MACE-MPA-0+D3(BJ) (machine-learned potential) run on ordered HfS1.8Se0.2 in P3m1 finished: polycrystalline shear modulus in the Voigt-Reuss-Hill approximation = 24.87 GPa, VRH-averaged elastic modulus E = 62.53 GPa, second-order elastic constant C11 = 149.4 GPa, second-order elastic constant C12 = 30.41 GPa, second-order elastic constant C13 = 10.55 GPa, second-order elastic constant C33 = 47.90 GPa
PBE run on K2H2OS in Pm finished: calculated bandgap energy = 3.27 eV
LDA run on Sb3AsSe3 in R3m, -2.4% uniaxial strain along [1-100] finished: V/N = 27.5 A^3/atom
PBE run on ordered Ga0.25Al0.75N in R-3m, -1.5% biaxial strain in the (11-20) plane finished: V/N = 8.5 A^3/atom
PBE+D3(BJ) run on AlB6N7 in Fmm2 finished: lattice parameter a = 6.459 angstrom, length of lattice vector b = 18.31 angstrom, lattice constant c = 4.461 angstrom, density ρ = 2.391 g/cm³, average nearest-neighbor distance = 1.466 angstrom
PBE run on CaSnZr2S6 in P4/mmm (remark: without LO-TO splitting) finished: top zone-centre optical mode = 427 cm⁻¹
r²SCAN+rVV10 run on MgZn7S6Se2 in P3m1, -3% biaxial strain in the (0001) plane finished: orientationally averaged effective hole mass (harmonic average) = 0.432 m₀
GW (G0W0@PBE) run on MgCdZnS3 in P3m1 finished: calculated bandgap energy = 2.76 eV
PBEsol run on InI, nanosheet (remark: without LO-TO splitting) finished: top zone-centre optical mode = 106 cm⁻¹
PBEsol run on ordered W0.5Mo0.5 in Cmme, +2% biaxial strain in the (100) plane finished: calculated bandgap energy = 0.00 eV
PBEsol run on CoNiGeSi in P2_1, +2% biaxial strain in the (001) plane finished: longest Co bond length in the first coordination shell = 2.847 angstrom, out-of-plane strain normal to (001) = -1.878 %
PBE+U run on NiMn2NbO8 in C2/c finished: lattice parameter a = 20.78 angstrom, length of lattice vector b = 4.604 angstrom, lattice constant c = 5.402 angstrom, conventional-cell β = 102.8 degrees
PBE+D3(BJ) run on VPtTe4 in P2/m, +1% biaxial strain in the (001) plane finished: lattice parameter a = 5.681 angstrom, length of lattice vector b = 3.868 angstrom, lattice constant c = 6.768 angstrom, density ρ = 8.447 g/cm³, average nearest-neighbor distance = 2.694 angstrom, minimum distance from V to its nearest neighbors = 2.685 angstrom
PBE run on Cd2WMoO8 in P2 finished: lowest zone-center optical phonon frequency (negative if imaginary) = 68.19 cm⁻¹
PBEsol run on face-centered cubic Ag finished: νH = 0.363, speed of sound (longitudinal, polycrystalline) = 3.948 km/s, vt (polycrystal) = 1.828 km/s, Debye temperature from elastic constants = 240.0 K [experiment: Poisson's ratio = 0.37 (polycrystal, 295 K), longitudinal speed of sound = 3600 m/s (typical value), transverse speed of sound = 1.61 km/s (polycrystal, 295 K), Debye temperature = 210 K (fcc, at T near the Debye temperature, x-ray diffraction)]
PBE+D3(BJ) run on Ga4As3P in P-43m finished: B0 = 71 GPa
rev-vdW-DF2 run on 1T-TiTe2 in P-3m1 (remark: without LO-TO splitting) finished: top zone-centre optical mode = 267 cm⁻¹
PBEsol run on ordered In0.5Ga0.5S, nanosheet, +1% biaxial strain in its plane (remark: doubtful) finished: E_vac − E_VBM = 6.47 eV
WC run on HfWCo2 in P4/mmm finished: D(E) averaged from about 0.2 eV below to about 0.2 eV above EF = 0.978 states/eV per atom, avg. Fermi velocity vF = 2.918 10⁵ m/s
r2SCAN run on GeSi2N4 in Cc finished: calculated smallest valence-to-conduction band gap at the same k-point = 4.145 eV
PBEsol run on Cd2CrGe2 in Imm2 finished: D(E) averaged from about 0.2 eV below to about 0.2 eV above EF = 0.393 states/eV per atom, spin polarization near the Fermi level = 19.49 %, maximum site-projected spin moment = 3.259 μ_B
PBEsol run on TaS2, nanosheet, +1.6% biaxial strain in its plane finished: calculated bandgap energy = 0.00 eV
PBE run on ordered Sn0.25Ge0.75 in P-4m2, +1% biaxial strain in the (100) plane finished: lowest zone-center optical phonon frequency (negative if imaginary) = 60.90 cm⁻¹
LDA run on TaSnS4 in P-6m2 finished: formation energy from the elements = -0.70 eV per atom